DFT (PBE) predicts that triclinic CaZrC₄ (space group P1̄, No. 2) (biaxial ε∥ = +3.6%, (001) plane) has an average volume per atom of 13.7 Å^3/atom.
DFT (PBEsol) predicts that orthorhombic Hf₂GeSiO₈ (space group Cmm2, No. 35) (fixed Pb₂GeSiO₈ cell) has an average distance from each atom to its closest neighbor of 1.911 Å and a mean bond length between the Hf site and its 6 nearest neighbours of 2.103 Å.
DFT (PBE) gives HfZrN2 (space group P4/mmm) an elastic constant C13 of 112.9 GPa, an elastic constant C33 of 562.0 GPa, an elastic constant C44 of 117.4 GPa, a VRH Poisson's ratio of 0.253, a longitudinal wave velocity of the polycrystalline aggregate of 6.687 km s⁻¹ and a transverse wave speed cT in a polycrystalline solid of 3.843 km s⁻¹.
DFT (r2SCAN) predicts that tetragonal BaSrHf₂O₆ (space group P4/mmm, No. 123) (ε_[001] = +0.5%, uniaxial) has a ⟨ε⊥⟩ of -0.095 %.
MACE-MPA-0 (machine-learned potential) predicts that rhombohedral Zr₄Pt₃NiGe₄ (space group R3m, No. 160) has an enthalpy of formation of -0.92 eV/atom.
DFT (r2SCAN) predicts that zinc-blende HgSe (space group F-43m) (-1.2% biaxial strain in the (001) plane) has a calculated Eg of 0.00 eV. Experimentally, unstrained HgSe (F-43m) has a band gap of 0.0 eV (zero-gap material).
DFT (PBEsol) gives rhombohedral Cd₂SeTe (space group R3m, No. 160) a unit-cell parameter a of 4.451 Å, a lattice constant c of 21.80 Å, a crystallographic density Dx of 5.748 g cm⁻³, an average distance from each atom to its closest neighbor of 2.681 Å, a shortest Te–neighbor distance in the first coordination shell of 2.774 Å and a distance from Te to its farthest first-shell neighbor of 2.810 Å.
DFT (PBEsol) predicts that monoclinic Hf₂TiCN₂ (space group Pm, No. 6) has an electronic density of states near the Fermi level (within about 0.4 eV) of 0.307 states/eV per atom.
DFT (PBEsol) gives a sheet of tellurium monoiodide (biaxial in-plane strain ε = +0.75%) an ionization potential (IP) of 5.40 eV.
DFT (PBE) predicts that Ba2ZrHfO6 (space group P4/mmm) (on the lattice of Ba2ZrTiO6) (remark: doubtful) has a hole effective mass mh* harmonically averaged over directions of 1.162 m_0.
MACE-MPA-0 (machine-learned potential) gives Hf4Pt3NiGe4 (space group R3m) a Voigt–Reuss–Hill shear modulus of 56.70 GPa, a Hill-averaged Young's modulus of 152.5 GPa, an elastic constant C11 of 248.8 GPa, an elastic constant C12 of 127.4 GPa, an elastic constant C13 of 113.5 GPa and an elastic constant C33 of 263.0 GPa.
DFT (r2SCAN) predicts that Y4AsO4Cl (space group P2/m) (-1% uniaxial strain along [010]) has an effective mass of electrons of 0.69 m_0.
DFT (PBEsol) predicts that rhombohedral CdZnS₂ (space group R3m, No. 160) (ε_[0001] = -0.8%, uniaxial) has a hole effective mass mh* harmonically averaged over directions of 0.328 m_0, a strain energy of 0.469 meV per atom and a uniaxial normal stress (compression negative) of -0.716 GPa.
DFT (PBE) gives TiRuIrAl (space group P4mm) (+2% uniaxial strain along [110]) (remark: without LO-TO splitting) a highest phonon wavenumber at q = 0 (without LO–TO splitting) of 395 1/cm.
SevenNet-l3i5+D3(BJ) (machine-learned potential) gives monoclinic HfZr₂Se₆ (space group C2/m, No. 12) a softest optical mode frequency at q = 0 (negative if unstable) of 53.17 1/cm.
DFT (PBEsol) predicts that CoZn (space group P-6m2) (+1.5% biaxial strain in the (0001) plane) (remark: without LO-TO splitting) has a highest phonon wavenumber at q = 0 (without LO–TO splitting) of 287 1/cm.
DFT-LDA gives monoclinic PbCd₄S₅ (space group C2/m, No. 12) a hole effective mass mh* harmonically averaged over directions of 0.435 m_0.
PET-OMAD-S+D3(BJ) (machine-learned potential) predicts that BaHI (space group P4/nmm) (+3.38% shear strain between [100] and [001]) has a strain energy of 1.872 meV per atom and a τ of 0.677 GPa.
DFT-LDA gives Hg5STe4 (space group R3m) an average volume per atom of 32.0 Å^3/atom.
WC predicts that orthorhombic Nb₂CN (space group Cmmm, No. 65) (Cmmm ordering) (remark: doubtful: it includes the strain energy of another functional's geometry) has an energy relative to the ordered Amm2 structure of -7.103 meV per atom.
DFT (PBEsol) predicts that a sheet of tungsten dioxide has a calculated direct band gap of 1.954 eV.
PBE+D3(BJ) predicts that SnGeP2 (space group R3m) has an effective mass of electrons of 0.32 m_0.
PET-OMAD-S+D3(BJ) (machine-learned potential) gives lanthanum zirconate pyrochlore an average volume per atom of 14.1 Å^3/atom. Measurements on it find a volume of 14.35 Å³/atom (diffraction).
DFT (PBEsol) gives AgAu4Sn (space group P-6m2) an average volume per atom of 18.2 Å^3/atom.